{"formula": "orthorhombic CrPd₂Ni₃P₃", "sg": "Amm2, orthorhombic", "xc": "PBEsol+SOC", "density of states within about 0.4 eV of the Fermi level [states/eV per atom]": 0.484, "largest spin moment on one atom [μB]": 1.891, "largest orbital moment on one atom, in size [μB]": 0.012}
{"formula": "trigonal InGaAlAs₃", "sg": "P3m1, trigonal", "xc": "N12", "energy of formation [eV per atom]": -0.3}
{"formula": "B-type scandium sesquioxide", "case": "+1.5% uniaxial deformation along [001]", "xc": "PET-OMAD-S (machine-learned potential)", "volume [Å³ per atom]": 11, "measured": "unstrained Sc2O3 (Ia-3): volume 11.92 Å³/atom (diffraction)"}
{"formula": "tetragonal LaPtSb", "sg": "I4₁md, tetragonal", "xc": "MS-PBEl", "density of states within about 0.2 eV of the Fermi level [states/eV per atom]": 0.517}